Calculated properties

F interstitial in amorphous In-Ga-O (In:Ga = 2:1), mean over sites, Fermi level at the conduction band minimum, against ½F2 by DFT (r2SCAN) (remark: a learned potential made the glass; not checked against measurements) → E_form, charge state -1 -2.82 eV
dissociative electron attachment to gas-phase CFBr2 yielding CBr2⁻ + F by B2GP-PLYP-D3(BJ)//ωB97X-D3(BJ) (remark: not checked against measurements) → thermochemical reaction threshold ΔE(0 K) 2.28 eV
Mo2N(001) slab (β phase, Mo/N termination) with CH3CHCH2 adsorbed by rev-vdW-DF2 → smallest bond length between C of the adsorbate and Mo of the surface 2.24 Å, smallest bond length between H of the adsorbate and Mo of the surface 2.01 Å, longest C–H bond in the adsorbed species 1.17 Å, longest intra-adsorbate C-C bond length 1.52 Å
gaseous InH3(PH3), name: trihydrido(phosphine)indium by binary-encounter-Bethe (BEB) theory on Hartree-Fock orbitals with an ωB97M-V threshold (remark: not checked against measurements) → maximum of the total ionization cross section σ_ion(E) for electron collisions 10.2 Å², electron impact energy at maximum σ_ion 65 eV
substitutional W on Si sites at the Σ11 (113)[1-10] symmetric tilt grain boundary of fluorite-type CoSi2, substituting on the most open Si site, one solute atom per 0.94 nm² by DFT (r2SCAN) (remark: not checked against measurements; the solute relaxes over 1 Å off that site) → impurity segregation energy with respect to a substitutional lattice site in bulk CoSi2 (negative if bound) 0.89 eV
Al3Sc (scandium trialuminide) (space group Pm-3m), isolated [111] wire in vacuum, 0.61 nm in diameter,, 12 atoms per repeat, as Al9Sc3 by DFT (r2SCAN) (remark: this method missed its lab check on elements' work functions; magnetic here, unlike the bulk, perhaps spuriously) → Φ 3.72 eV
Hf-doped stepped Mo(321) (one substitutional dopant in the top plane) by BEEF-vdW on rescaled rev-vdW-DF2 geometries (remark: the same calculation in rev-vdW-DF2 missed its lab check on pure metals) → Hf-for-Mo substitution energy vs. solid hafnium and molybdenum -0.86 eV, ΔE_seg (this site minus the equivalent site at 4.0 Å depth) -0.44 eV
a-SiO2 (4.1 OH/nm²), loss peak (mostly the bend of OH bonded to Si) in the infrared difference spectrum (after less before, reacting groups only, field normal to the surface, 20 cm-1 line width) of the step O-H* + Hf(NEtMe)4 → O-Hf(NEtMe)3* + HNEtMe, 1.5 nm² cell by r2SCAN+rVV10 (remark: not checked against measurements; one small patch, and a learned potential made the glass; the product may have lower forms) → IR intensity loss per cell (equivalent single line of the same peak height) 24 km/mol
Zn-W co-doped wurtzite AlN with 12.5% Zn and 4.17% W on the cation sites, stress-free, one quasi-random Al40Zn6W2N48 cell by r2SCAN+rVV10 (remark: this method missed its lab check) → basal-plane high-frequency permittivity ε∞,11, 3 ∥ c 4.75, high-frequency relative permittivity ε∞ along c 5.13
glassy InGaZnO4, In atom (bonded to 6 O; 3.05 Å from the defect) at interstitial H (charge +1; as a hydroxyl; nearest metals Zn at 2.4 Å, Ga at 2.5 Å, In at 2.8 Å, In at 2.9 Å and Zn at 2.9 Å) by DFT (r2SCAN) (remark: not checked against measurements; a learned potential made the glass; includes a lasting rearrangement of the glass; without the cell's charged background, about 0.2 eV higher per unit of positive charge; with the core hole its sign may differ) → initial-state In 1s binding energy relative to the average for indium in the defect-free film -0.32 eV, defect-induced initial-state shift in the In 1s binding energy of the same atom -0.06 eV
Si2N2O (disilicon dinitride oxide) (space group Cmc2_1), V_O-B_Si complex, charge 0, spin 1/2, about C1 symmetry, nucleus: Si with 3 N at 1.73 to 1.74 Å, with the most spin by hybrid DFT (HSE06) (remark: the isotropic part lacks core polarization) → isotropic HFCC of ²⁹Si -868 MHz, axial component b of the ²⁹Si hyperfine tensor (A∥ = a + 2b) -58.1 MHz
P2O5-SiO2 glass with an atomic ratio Si:P of 8:1 (model composition Si32P4O74), reaction P=O + H2O → P(OH)-OH of one molecule with one P=O bond, at one 1.45 Å bond picked for a low transition state and for a low product, with the attacked P bonded to 4 O, and the double bond's O to 1 P, at the transition state by r2SCAN+rVV10 (remark: the glass is a bond-switching model) → imaginary-mode wavenumber with the rest of the host held rigid 962 1/cm, distance from the attacked P to the double bond's O 1.53 Å, P–O_mol distance at the attacked P 2.08 Å, O(molecule)–H(transferred) distance 1.32 Å, distance from the double bond's O to the transferred H 1.14 Å
monoclinic zirconia, diffusion of Zr-site Ta via Zr vacancies, path: the lowest for long-range travel along one line, charge -3 by DFT (r2SCAN) (remark: a rival form or path lies close; not checked against measurements) → lowest eigenvalue of the saddle-point elastic dipole tensor relative to the orientation-averaged ground state (positive for lattice expansion) -16.0 eV, ΔP2 (ΔP1 ≤ ΔP2 ≤ ΔP3), principal values of the saddle-point elastic dipole minus the orientation-averaged ground-state dipole, positive = expansive -1.2 eV, highest principal value of the activation elastic dipole tensor (saddle point minus orientation-averaged ground state, positive for expansion) 8.2 eV
zirconium copper phosphide ZrCu2P2 (space group P-3m1) by r2SCAN + Boltzmann transport with electron-phonon scattering (remark: this method missed its lab check on Hall coefficients for a constant mean free path) → initial slope dρ_H/dB of the ordinary Hall resistivity for B ∥ a at 295 K (negative if electron-like) -3.72 ×10⁻¹⁰ m³/C, initial slope dρ_H/dB of the ordinary Hall resistivity at 295 K for B ∥ c (negative if electron-like) 26.4 ×10⁻¹⁰ m³/C, ordinary ⟨RH⟩ (295 K, B → 0, orientation average) 6.30 ×10⁻¹⁰ m³/C, 295 K Hall mobility calculated from directional means (phonon scattering only) 28 cm²/Vs
cubic gallium arsenide, H_i-B_Ga complex, charge +1 by DFT (r2SCAN) (remark: such values missed their lab check, which had only other elements; one k-point can split like atoms by about 0.3 eV) → Ga 2p EB(defective) − EB(pristine) in the initial-state picture for an atom 3.2 Å from the defect centre 0.71 eV, initial-state Ga 2p core-level binding-energy shift relative to the perfect crystal, averaged over 2 atoms 3.4 Å from the defect center 0.36 eV, initial-state Ga 2p core-level binding-energy shift relative to the perfect crystal, averaged over 2 atoms 3.6 Å from the defect center 0.36 eV, Ga 2p EB(defective) − EB(pristine) in the initial-state picture for an atom 4.8 Å from the defect centre 0.21 eV, Ga 2p EB(defective) − EB(pristine) in the initial-state picture for an atom 5.3 Å from the defect centre 0.16 eV
La3Ni2B2N3 (space group I4/mmm), r2SCAN structure by r2SCAN + spin-orbit coupling + Boltzmann transport with a constant mean free path (remark: not checked against measurements) → [ρ(B) − ρ(0)]/ρ(0) (orbital, B ⊥ J, mean of three axes, Bλ = 100 T nm) 1.9 %, [ρ(B) − ρ(0)]/ρ(0) (orbital, B ⊥ J, mean of three axes, Bλ = 1000 T nm) 60 %, longitudinal Lorentz-force magnetoresistance Δρ/ρ0 (three-axis mean, B × mean free path = 100 T nm) 0.69 %, longitudinal Lorentz-force magnetoresistance Δρ/ρ0 (three-axis mean, B × mean free path = 1000 T nm) 18 %
P42/nmc-phase Hf0.5Zr0.5O2 (tetragonal), clamped to the polar phase's (011) plane at -2% biaxial strain, in its own lowest orientation, one quasi-random Hf16Zr16O64 cell by r2SCAN+rVV10 → average Bader charge of Hf 2.74 e, average Bader charge of Zr 2.70 e, average Bader charge of O -1.36 e
the gas-phase dissociation C2H3F → C2H3 + F, parent molecule: fluoroethylene by B2GP-PLYP-D3(BJ)//ωB97X-D3(BJ) (remark: not checked against measurements) → D_0 5.25 eV
the Pt adatom on Al-terminated fluorite PtAl2(111), ideal cut, lowest-energy termination by DFT (PBEsol) (remark: not checked against measurements; a lower form of the defect may exist) → effective energy of formation at 300 °C with respect to the bulk stoichiometric crystal 1.25 eV
neutral loss of CO on electron ionization of gaseous CoBr(CO)2 (products: CoBr(CO)⁺ + CO + 2 e⁻) by r2SCAN-D4//ωB97X-D3(BJ) (remark: not checked against measurements) → thermochemical reaction threshold ΔE(0 K) 10.31 eV
gaseous GeCl3(NC4H8)⁻, doublet, anion of: trichloro(pyrrolidino)germane by ωB97X-D3(BJ) → shortest distance from the central germanium atom to a ligand chlorine atom 2.260 Å, longest Ge–Cl distance from the central atom to a ligand 2.369 Å, Ge–N distance 1.857 Å, smallest Cl–Ge–Cl bond angle 102 degrees, max. bond angle Cl-Ge-Cl 148 degrees, minimum Cl-Ge-N angle 98 degrees
amorphous In-Ga-Zn-O (In:Ga:Zn = 3:1:1), O atom (bonded to 3 In; 2.90 Å from the defect) at interstitial H (charge +1; as a hydroxyl; nearest metals In at 2.6 Å, In at 2.7 Å, In at 2.8 Å, Ga at 2.8 Å and In at 3.0 Å) by HSE06 on r2SCAN geometries (remark: such values missed their lab check; a learned potential made the glass) → ¹⁷O quadrupolar coupling constant C_Q 5.87 MHz
the aqueous cleavage of the Si-O bond of SiF3-OSi(OH)F2 (a cluster model of SiO2) by HF with H3O⁺, 3 further explicit waters, etchant at 1 mol/L, its parts already together, associative path by LC-ωPBE-D3(BJ)/SMD//B3LYP-D4 (remark: this method missed its lab check) → activation free energy at 25 °C (largest rise from the reactants or any earlier minimum) 44.7 kJ mol⁻¹, log₁₀(k_TST/s⁻¹) per bond (25 °C, [preassociated etchant] = 1 M) 5.0
H interstitial in amorphous In-Zn-O (In:Zn = 1:5), mean over samples by DD-PBE0 + transition-state theory with r2SCAN prefactors (remark: a learned potential made the glass; the activation energy is too high, to judge by measurements) → activation energy Ea for diffusion of the defect with charge +1 between 100 and 400 °C 1.13 eV
clean Ru(0001), reaction [C6H6N]* + Ru(dmbd)(CO)3 → [C6H6N]Ru(dmbd)(CO)2* + CO (Ru(dmbd)(CO)3 = tricarbonyl(2,3-dimethylbutadiene)ruthenium) at a full inhibitor layer of aniline (bound by aniline → C6H6N* + ½ H2; 1.9 per nm²), 1.57 nm² cell, gas at 10 Pa by transition-state theory on rev-vdW-DF2//r2SCAN+rVV10 (remark: not checked against measurements; from a constrained structure, not a true saddle; the product can fall back, so it assumes a further step that takes 1 s; with estimated vibrations) → log10 of the net rate per site in s⁻¹ at 150 °C, ignoring competing reactions -2.1, log10 of the net rate per site in s⁻¹ at 250 °C, ignoring competing reactions -2.3, log10 of the net rate per site in s⁻¹ at 350 °C, ignoring competing reactions -3.0
clean Ir(111), surface Ir atom (bonded to 9 Ir, and to 2 C and Ir of the adsorbate; 0.3 Å above the adsorbate-free surface's top heavy atom) beside intact adsorbed (1,3-cyclohexadiene)(methylcyclopentadienyl)iridium, coverage 0.98 per nm² by RPBE ΔSCF on r2SCAN+rVV10 geometries (remark: its lab check passed, but had no case like this; partly dissociated, with a bond stretched by over 18%) → Fermi-referenced Ir 4f7/2 XPS binding energy calibrated to a single measured peak 60.60 eV, Ir 4f7/2 core-level shift with respect to the substrate line -0.21 eV
β-Si3N4(0001) with 6.0 NH2 and 6.0 NH per nm², F atom (bonded to Cl; accepting an H bond from N; one of 3 alike) of intact adsorbed ClF3, coverage 0.67 per nm² by r2SCAN on r2SCAN+rVV10 geometries (remark: at best metastable, as a reacted form is lower) → Bader atomic charge q(F) in the electronic ground state -0.55 e, full span of initial-state F 1s XPS shifts within the set of like atoms (highest − lowest) 0.36 eV
molybdenum phosphide Mo8P5 (space group Pm) by rev-vdW-DF2 → average volume per atom 14 A^3/atom [lab value: volume 14.29 Å³/atom (diffraction)]
diamond (carbon), W_C defect, in its lowest form at each charge by DFT (r2SCAN) → V_rel (q = +1, EF = VBM) 15.3 Å³, relaxation volume for q = +1, EF at the CBM 16.1 Å³, minimum dE_f/dε over defect orientations for biaxial tensile strain in the (001) plane, q = +1, EF at the VBM -815 meV/%, maximum dE_f/dε over defect orientations for biaxial tensile strain in the (001) plane, q = +1, EF at the VBM -678 meV/%, minimum ∂E_form/∂ε over orientations, uniaxial tension along [110] with lateral relaxation, charge state +1, Fermi level at Ev -402 meV/%, strain coefficient of the formation energy (tension positive) for uniaxial loading along [110] with free lateral relaxation, most positive over orientations, charge +1, Fermi level at EV -335 meV/%
diamond cubic Si (space group Fd-3m), B on Si's site next to Ga on Si's site, charge -1, spin 1/2, about C3v symmetry, nucleus: Si with 4 Si at 2.36 to 2.37 Å, 6.08 Å from the atom with the most spin, mean of 3 alike by PBEsol on HSE06 geometries (remark: probably depends on the cell's size) → net unpaired spin inside the atomic Voronoi polyhedron 0.017 electrons
SiH2F-H oxidation at the Si-H bond (oxidant: HO2⁻, solvent: water), 3 further explicit waters, etchant at 1 mol/L, multistep oxidation by ωB97M-V/C-PCM//B3LYP-D4 (remark: this method missed its lab check; the change with temperature is unreliable; probably too high, as this functional overestimates saddles with a long O-O bond) → base-10 logarithm of the per-bond Eyring rate in s⁻¹ at 80 °C and an etchant concentration of 1 mol L⁻¹ 1.5
rutile TiO2 with 1 Al for Ti and 1 V for Ti in 8 formula units, lowest arrangement found, stress-free, space group P1, the ideal rutile cell's axes a ≤ b, single domain at 0 K and fixed strain by DFT (PBEsol) (remark: the same calculation in r2SCAN+rVV10 missed its lab check; the cell is polar, so this may be a frozen ferroelectric's response; undoped rutile TiO2 comes out much too soft) → effective dielectric constant along the c axis over a ±1 MV/cm field range 69.7, induced polarization P_ind at E = 1 MV/cm (along c, stiffer polarity) 6.00 μC/cm2, stored energy per unit volume at 1 MV/cm applied along c in the stiffer sense 2.96 J/cm³, electric polarisation induced by a 1 MV/cm field in the more polarisable sense of the c axis 6.16 μC/cm2, ESD at 1 MV/cm (along c, softer polarity) 3.08 J/cm³